1. KNaZnGe [Pmmn]: r2SCAN+rVV10 magnetization M 0.0 Bohr magnetons per atom
2. Tl5YS4 [P2/m]: DD-r2SCANH with spin-orbit coupling calculated band gap 1.1 eV
3. monoclinic AgIn3Sb2Te2 [Cm, #8]: r2SCAN+rVV10 compression modulus 43 GPa
4. monoclinic RbMn2P2H [C2/m, #12]: r²SCAN mean atomic volume 19 Å³ per atom
5. tetragonal Sr5In3 [I4/mcm, #140]: r²SCAN heat of formation -0.5 eV atom⁻¹
6. Cs2TlBiF6 [Fm-3m]: PBE mean atomic volume 25 Å³ per atom; vs experiment: volume 23.01 Å³/atom (diffraction)
7. MoNCl3 [P-1]: r2SCAN+D4 density 2.88 g/cc, energy above the convex hull of competing phases 114 meV/atom; vs experiment: density 2.93 g/cm³ (X-ray density)
8. rhombohedral Ca3Pa2Si10 [R-3m, #166]: r²SCAN calculated band gap 0.0 eV
9. tetragonal CaY2Se4 [I-42d, #122]: PBE density 5.24 g/cc, cohesive energy per atom 4.86 eV atom⁻¹; vs experiment: CaY2Se4 (Yb3Se4 type): density 4.47 g/cm³ (X-ray)
10. monoclinic Cs4Pu3O12 [C2/m, #12]: r²SCAN magnetization M 0.0 Bohr magnetons per atom
11. tetragonal CsZn4P3 [P4/mmm, #123]: a fit to the RPA's screening (on r2SCAN's bands) screening parameter μ 1.24 Å⁻¹
12. shandite-type Ni3In2S2: r²SCAN compression modulus 87 GPa